First-principles data

crystal & space group & case & theory & remark & result & experiment \\
\hline
thallium bismuth disulfide & R-3m, No. 166 & - & PBEsol & doubtful & mean lattice thermal conductivity at 300 K 1.309 W/(m K); lattice thermal conductivity across the c axis at 300 K 1.416 W/(m K); lattice thermal conductivity along the c axis at 300 K 1.093 W/(m K); mean lattice thermal conductivity at 300 K with a single isotope of each element 1.309 W/(m K) & thermal conductivity 0.875 W/(m K) (300 K) \\
BaSnO2 & Pmmn, No. 59 & - & DD-r²SCANH & - & calculated band gap 2.80 eV & - \\
BaLaPd2Ga2 & P-3m1 & - & PET-MAD-S 1.6 (machine-learned potential) & - & volume 25.1 Å³/atom & - \\
Sn3SiO8 & Cmmm & - & r2SCAN & - & bulk modulus 229 GPa & - \\
Si2SnGe & Cc & -2% uniaxial strain along [001] & GFN1-xTB (tight binding) & - & lowest optical phonon at the zone centre (negative if imaginary) 38.29 cm⁻¹ & - \\
Sn2Mo2SSe7 & P3m1, No. 156 & - & HSE06 & - & density of states within about 0.4 eV of the Fermi level 0.124 states/eV per atom & - \\
IrPt2Ag & Pmmm, No. 47 & fixed IrPt2Cu cell & r2SCAN & - & lowest optical phonon at the zone centre (negative if imaginary) 108.6 cm⁻¹ & - \\
PtAu & P4/nmm, No. 129 & m/n superlattice, m = 4, n = 4 & LDA & - & volume 15.6 Å³/atom & - \\
Cu3AsSe4 & P-43m & - & LDA & without LO-TO splitting & top optical phonon 228 cm-1 & - \\
ordered Mg0.2Zn0.8O & I4/m, No. 87 & - & r2SCAN & - & density 6.304 g/cm³; mean distance to the nearest neighbour 2.115 Å; lattice constant a 6.732 Å; lattice constant c 4.253 Å; mean distance from the Zn site to its 6 nearest neighbours 2.132 Å & - \\
Sn4Ge7C & P3m1, No. 156 & - & PBEsol & - & density 5.606 g/cm³; mean distance to the nearest neighbour 2.449 Å; lattice constant a 4.061 Å; lattice constant c 20.64 Å; mean distance from the C site to its 4 nearest neighbours 2.285 Å & - \\
silver aluminium diselenide & R-3m, No. 166 & - & WC & - & calculated band gap 0.82 eV & AgAlSe2 (chalcopyrite, I-42d): band gap 2.55 eV \\
PbCd3Se2S2 & C2, No. 5 & [001], [010] shear strain component = +1.5% & r2SCAN & - & lowest optical phonon at the zone centre (negative if imaginary) 35.06 cm⁻¹ & - \\
Ca4BiTe2Br & I4/mmm, No. 139 & P = 1.5 GPa & MACE-MPA-0 (machine-learned potential) & - & lowest optical phonon at the zone centre (negative if imaginary) 55.47 cm⁻¹ & - \\
Ag3Al & Imm2, No. 44 & - & RPA@r²SCAN & doubtful: it includes the strain energy of another functional's geometry & energy of formation -0.05 eV/atom & - \\
CuGaSeTe & I2_12_12_1, No. 24 & (100) plane strained biaxially by +1.6% & PBEsol0 & - & calculated band gap 1.57 eV & CuGaSeTe (I-42d): band gap 1.5 eV (film, optical transmittance and reflectance) \\
A15 trivanadium silicide & Pm-3n, No. 223 & - & rMS-RPBEl & - & volume 12.9 Å³/atom & volume 13.30 Å³/atom (diffraction) \\
Ge2N2O & Cmc2_1, No. 36 & -2% uniaxial strain parallel to [010] & LDA & - & volume 13.4 Å³/atom & unstrained Ge2N2O (Cmc21): volume 13.68 Å³/atom (diffraction) \\
V2CAl & R-3m, No. 166 & - & PBEsol & - & density of states within about 0.2 eV of the Fermi level 0.814 states/eV per atom; mean Fermi velocity 2.501 10⁵ m/s; shear modulus (Hill average) 75.73 GPa; Young's modulus (Hill average) 198.5 GPa; elastic constant C11 343.0 GPa; elastic constant C12 84.77 GPa & V2CAl (211 MAX phase, P63/mmc): Young's modulus 283 GPa; V2CAl (P63/mmc): shear modulus 116 GPa (polycrystal, ultrasonic speeds of sound) \\
HgCrF6 & R-3, No. 148 & - & HSE06 & - & net moment 0.25 μB/atom & - \\
Sc2PdAg & P4/mmm, No. 123 & - & r²SCAN+rVV10 & - & volume 18.8 Å³/atom & - \\
PdAu2Sn4 & R-3m & - & r2SCAN & - & density of states within about 0.2 eV of the Fermi level 0.401 states/eV per atom & - \\
MgZrRuRh & F-43m & - & HSE06 & - & calculated band gap 0.00 eV & - \\
AlRuGa & Cmcm, No. 63 & - & MACE-MPA-0 (machine-learned potential) & - & energy of formation -0.51 eV/atom & - \\
MgYRh4 & F-43m, No. 216 & - & r2SCAN & - & density 8.677 g/cm³; mean distance to the nearest neighbour 2.752 Å; lattice constant a 7.379 Å; mean distance from the Y site to its 16 nearest neighbours 3.094 Å & - \\
D019 Mn3Ge & - & (0001) plane strained biaxially by +2.4% & HSE06 & - & calculated band gap 0.00 eV & unstrained Mn3Ge (phase not stated): band gap 0 eV (a metal, no gap) \\
LuSbI6 & C2, No. 5 & (001) plane strained biaxially by +2% & HSE06+D3(BJ) & - & volume 40.2 Å³/atom & - \\
Cd2Sn2As2BiSb & C2 & - & HSE06 & doubtful: the gap is so narrow that the bands may be crossed or inverted & calculated smallest direct gap 0.114 eV & - \\
Li3PSe4 & P-43m & - & DD-r²SCANH & - & calculated band gap 4.38 eV & - \\
LiCa2AgI6 & R3, No. 146 & - & HSE06 & - & calculated smallest direct gap 4.210 eV & - \\
AgAl & Amm2, No. 38 & - & PBEsol & - & volume 17.5 Å³/atom & AgAl (R-3m): volume 17.18 Å³/atom (diffraction) \\
Ti3Cu2Pd & P4/mmm & on the lattice of Ti3Ir2Pd & r2SCAN & - & resistivity times mean free path, ρλ (along c) 22.15 10⁻¹⁶ Ω m² & - \\